Calculated properties

Calculations on NiFe3 (space group No. 65) with MACE-MPA-0 (machine-learned potential) yield a bulk modulus B of 194 GPa. With r²SCAN, we obtain for RuSrTeO6 (space group No. 149) a net magnetization of 0.22 μB/atom. With DFT-LDA, we obtain for GaIn4B2N7 (space group No. 44) an electron effective mass m* of 0.13 m0. Calculations on FeCs2F5 (space group No. 123) with GGA-PBEsol yield an E_form of -2.56 eV per atom. Calculations on Ti3TaCu3 (space group R3m) with SevenNet-0 (machine-learned potential) yield a bulk modulus B of 124 GPa. With r²SCAN, we obtain for ZrPtSi (space group Pnma) (+3.6% uniaxial strain along [100]) an E_strain of 14.03 meV per atom and a stress along the uniaxial loading direction (positive for tension) of 7.397 GPa. With GGA-PBEsol, we obtain for CoTaTi2 (space group No. 40) a mean density of states in a window of roughly ±0.2 eV centred on EF of 1.163 states/eV per atom. Calculations on Co2Fe5Ni5 (space group C2/m) with GGA-PBEsol yield a calculated band gap Eg of 0.00 eV. With OFR2, we obtain for Al3Cu3MoNb (space group No. 25) (under uniaxial strain of -2.4% in the [001] direction) a mean density of states in a window of roughly ±0.2 eV centred on EF of 0.584 states/eV per atom. Calculations on Ni2AuCuIn8 (space group P422) with HSE yield a mean density of states in a window of roughly ±0.4 eV centred on EF of 0.372 states/eV per atom. With PET-MAD-S 1.6 (machine-learned potential), we obtain for Ga3In3PSb5 (space group No. 25) (-2.4% (001) biaxial strain) a volume of 24.4 A^3/atom. In experiments on HfO2 (P21/c), the volume is 11.53 Å³/atom (diffraction). Calculations on cotunnite HfO2 (space group No. 62) with GGA-PBEsol yield a volume of 9.7 A^3/atom. With GGA-PBEsol, we obtain for In2Ga3Y3N8 (space group No. 10) a volume of 12.5 A^3/atom. Calculations on Nb4B2SnSe (space group P-6m2) with MACE-MPA-0 (machine-learned potential) yield a frequency of the lowest Γ-point optical mode (negative values denote imaginary frequencies) of 68.10 1/cm. Calculations on Na6AsPS8 (space group Pm) (+2% uniaxial strain along [001]) with r²SCAN yield a calculated band gap Eg of 2.55 eV. With DFT-LDA, we obtain for RhPdAs (space group P4/nmm) an E_form of -0.42 eV per atom. With HSE06+BSE, we obtain for CH3Cl (space group Cmc21) (at 6 GPa) an Eb^exc of the direct-exciton ground state of 2.019 eV, a lowest bright exciton energy of 6.761 eV and a BSE refractive index at 589 nm of 1.856. Experimentally, Fe2O3 (R-3c) has a saturation moment per atom of 0.002 μB (α (hematite), in a saturating field, along perpendicular to [111], weak ferromagnetic moment of canted antiferromagnet). With r²SCAN, we obtain for hematite (Fe2O3) a net magnetization of 2.00 μB/atom. With optB88-vdW, we obtain for SnAu2Ni5 (space group No. 139) (remark: doubtful: it includes the strain energy of another functional's geometry) an E_form of -0.03 eV per atom. With PET-OMat-S (machine-learned potential), we obtain for Ni6FeW (space group No. 123) (remark: without LO-TO splitting) a highest phonon wavenumber at q = 0 (without LO–TO splitting) of 260 1/cm. Calculations on Ge4SO7 (space group R3) with r²SCAN yield a strong-absorption edge at α = 10 × 10⁴ cm⁻¹ of 2.628 eV, a reflectivity at 589 nm of 20.78 %, an index of refraction at 589 nm of 2.639, an absorption index k at 589 nm of 0.289, an index of refraction at 193 nm of 2.430 and an absorption index k at 193 nm of 0.920. With r²SCAN, we obtain for Co2In (space group P63/mmc) a mean density of states in a window of roughly ±0.2 eV centred on EF of 0.921 states/eV per atom, a spin polarization around the Fermi energy of -69.72 % and a largest atomic spin magnetic moment of 1.988 μB. With r²SCAN, we obtain for InPd2Zn (space group No. 225) a volume of 15.8 A^3/atom. With r²SCAN, we obtain for AgRhP2O8 (space group No. 12) an E_form of -1.62 eV per atom.